CoNiGeSi (space group Pmm2) by PET-OMat-S (machine-learned potential) (remark: doubtful: it relaxed to a cell whose proportions differ from the given one's by over 8%) -> ΔH$_{f}$ -0.27 eV per atom
C$_{2}$SiZr (space group P6$_{3}$mc, hexagonal) by DFT (PBE) (remark: doubtful: it includes the strain energy of another functional's geometry) -> ΔH$_{f}$ -0.01 eV per atom
Cr$_{2}$GdKO$_{6}$ (space group P4/mmm, tetragonal) by DFT (PBE) -> ΔH$_{f}$ -2.26 eV per atom
Ga$_{4}$N$_{3}$P (space group Imm2, orthorhombic) by PBE+D4 -> ΔH$_{f}$ -0.13 eV per atom
Fe2GaP (space group P21) by MACE-MPA-0 (machine-learned potential) -> ΔH$_{f}$ -0.28 eV per atom
NbSi2CGe2 (space group Imm2) by optB86b-vdW (remark: doubtful: it includes the strain energy of another functional's geometry) -> ΔH$_{f}$ 0.26 eV per atom
Mg4SSe2Te (space group Cm) by r2SCAN meta-GGA -> ΔH$_{f}$ -1.39 eV per atom
AuLiNbZr (space group Pmm2, orthorhombic) by SevenNet-l3i5 (machine-learned potential) -> ΔH$_{f}$ 0.00 eV per atom
CoMnPd$_{3}$Pt$_{3}$ (space group Pmm2, orthorhombic) by SevenNet-l3i5 (machine-learned potential) -> ΔH$_{f}$ -0.17 eV per atom
Ga$_{2}$Zn (space group I4/mcm, tetragonal) by PET-OMAD-S (machine-learned potential) -> ΔH$_{f}$ 0.02 eV per atom
ScGa3Al4N8 (space group Cm) by r2SCAN meta-GGA -> ΔH$_{f}$ -1.29 eV per atom
SiGe (space group I-4m2) by DFT (PBE) -> ΔH$_{f}$ 0.32 eV per atom
KLa$_{2}$RbS$_{4}$ (space group C2/m, monoclinic) by DFT (PBE) -> ΔH$_{f}$ -1.92 eV per atom
WSn2 (space group P6222) by DFT-LDA (remark: doubtful: it includes the strain energy of another functional's geometry) -> ΔH$_{f}$ 0.42 eV per atom
ordered In0.5Ga0.25Al0.25Sb (space group Pm) by DFT (PBE) -> ΔH$_{f}$ -0.14 eV per atom
Ba$_{2}$Ni$_{3}$O$_{8}$Zr$_{2}$ (space group I4/mmm, tetragonal) by DFT (PBE) (remark: doubtful: it includes the strain energy of another functional's geometry) -> ΔH$_{f}$ -1.82 eV per atom
spinel ZnIn2O4 (space group Fd-3m) by r2SCAN meta-GGA -> ΔH$_{f}$ -1.76 eV per atom
IrCuAl2 (space group Cmmm) by SevenNet-l3i5 (machine-learned potential) -> ΔH$_{f}$ -0.49 eV per atom
Hg$_{3}$SSe$_{2}$ (space group I$\bar{4}$m2, tetragonal) by DFT (PBE) -> ΔH$_{f}$ -0.20 eV per atom
Cd$_{2}$SeTe (space group R$\bar{3}$m, rhombohedral) by DFT (PBE) -> ΔH$_{f}$ -0.36 eV per atom
CdTiO3 (space group R3c) by MACE-MPA-0 (machine-learned potential) -> ΔH$_{f}$ -2.38 eV per atom; vs experiment: CdTiO3 (R-3): formation enthalpy = -1231 kJ/mol (298 K, Barin's thermochemical tables)
HfO$_{8}$Zr$_{3}$ (space group Amm2, orthorhombic) by DFT (PBE) (remark: doubtful: it includes the strain energy of another functional's geometry) -> ΔH$_{f}$ -3.41 eV per atom
O$_{8}$TiZr$_{3}$ (space group Pm$\bar{3}$m, cubic) by MACE-MPA-0 (machine-learned potential) -> ΔH$_{f}$ -3.29 eV per atom
Al$_{2}$InN$_{3}$ (space group P3m1, trigonal) by DFT (PBEsol) -> ΔH$_{f}$ -0.91 eV per atom